Calculated properties

[PBEsol] Mg2CdZn2S5 in R3m, (11-20) surface, 3.9 Å thick film: calculated band-gap energy = 2.57 eV
[LDA] L12 MnNi3 in Pm-3m: calculated band-gap energy = 0.00 eV [observed: band gap = 0 eV (ordered fcc, metallic, no gap)]
[optB88-vdW] HfNF in Pmn21, (100) surface, 6.6 Å film: calculated band-gap energy = 2.32 eV
[HSE06] Sb2Te3 in R-3m, atomically thin sheet, 1-layer-thick film: calculated band-gap energy = 1.03 eV [observed: bulk Sb2Te3 (rhombohedral, R-3m): band gap = 0.3 eV]
[PBE] In2AlP2As in P3m1, (11-20) surface, 8.3 Å film: calculated band-gap energy = 1.39 eV
[HSE06@PBE] Ga8PAs7 in Cm: calculated band-gap energy = 1.03 eV
[PBE+U] PtCoOSe in R3m, (11-20) surface, 4.7 Å thick film: calculated band-gap energy = 0.00 eV
[PBE0] YSc3O6 in R3: calculated band-gap energy = 7.04 eV
[PBEsol] YMnSi in P4/nmm, (100) surface, 9.7 Å film: calculated band-gap energy = 0.00 eV
[HSE06] Sn4SSe7 in Pm, sheet, 1 layer: calculated band-gap energy = 1.47 eV
[RPBE] Au in Im-3m: calculated band-gap energy = 0.00 eV [observed: Au (phase not stated): band gap = 0 eV (a metal, no gap)]
[HSE06@PBE] SnGeSb4Te8 in C2/m (remark: doubtful: the step to a band edge, which was taken from another method's bands, may not hold here): calculated band-gap energy = 0.29 eV
[HSE06] NaScSTe in R3m, (11-20) surface, 6.0 Å thick film: calculated band-gap energy = 1.91 eV
[r2SCAN+rVV10] Y4CaCdSe8 in F-43m: calculated band-gap energy = 1.73 eV
[PBEsol] FeF2 in P42/mnm, (001) surface, 5.6 Å film (remark: not the ground state; doubtful: the gap is so narrow that the bands may be crossed or inverted): calculated band-gap energy = 0.09 eV
[PBEsol] ScInN2 in R-3m, (10-10) surface, 4.7 Å thick film: calculated band-gap energy = 0.00 eV
[PBEsol+D3(BJ)] GeS2-II, (110) surface, 9.8 Å thick film: calculated band-gap energy = 1.99 eV [observed: bulk GeS2 (phase not stated): band gap = 3.4 eV]
[PBE] LaNiSi in I41md: calculated band-gap energy = 0.00 eV [observed: band gap = 0 eV (a metal, no gap)]
[HSE06@PBE] SnSSe in P3m1, sheet, 2 layers: calculated band-gap energy = 1.42 eV [observed: SnSSe (alloy, P-3m1): band gap = 1.59 eV (nanostructure, diffuse reflectance)]
[PBEsol] AlInO3 in R3c, (11-20) surface, 10.3 Å thick film: calculated band-gap energy = 1.85 eV
[RPBE] rock salt ZrN, (001) surface, 6.9 Å thick film: calculated band-gap energy = 0.00 eV [observed: bulk ZrN (Fm-3m): band gap = 0 eV (a metal, no gap)]
[PBEsol] CdHgSeTe in P3m1, (11-20) surface, 4.5 Å thick film: calculated band-gap energy = 1.74 eV
[TPSS] SnGeO4 in I41md: calculated band-gap energy = 1.26 eV
[PBEsol] C14 ZrOs2, (10-10) surface, 13.4 Å thick film: calculated band-gap energy = 0.00 eV [observed: bulk ZrOs2 (P63/mmc): band gap = 0 eV (a metal, no gap)]
[HSE06@PBE] KNaBi2Hf4O12 in Pmm2: calculated band-gap energy = 5.01 eV
[HSE06] Na2LiS3 in Amm2: calculated band-gap energy = 1.57 eV
[HSEsol] Mg2Pt3O8 in R-3m: calculated band-gap energy = 3.43 eV
[BLYP] rhombohedral Bi in R-3m, (10-11) surface, 7.5 Å thick film: calculated band-gap energy = 0.00 eV [observed: bulk Bi (R-3m): smallest direct gap = 0.01 eV (0 K, L-point gap of a semimetal, indirect band overlap)]
[PBE] IrTe2 in Pa-3, (001) surface, 6.5 Å thick film: calculated band-gap energy = 0.00 eV [observed: bulk IrTe2 (C2/m): band gap = 0 eV (a metal, no gap)]
[LDA] CoTe2 in P-3m1, sheet, 4 layers: calculated band-gap energy = 0.00 eV [observed: bulk CoTe2 (Pnnm): band gap = 0 eV (a metal, no gap)]
[r2SCAN] Pt2SSe3 in P2/m (remark: doubtful: the gap is so narrow that the bands may be crossed or inverted): calculated band-gap energy = 0.11 eV
[PBEsol] CoPtNi, (001) film, about 13 Å thick ({0001} on the underlying hexagonal axes), with Al for the outermost Pt: calculated band-gap energy = 0.00 eV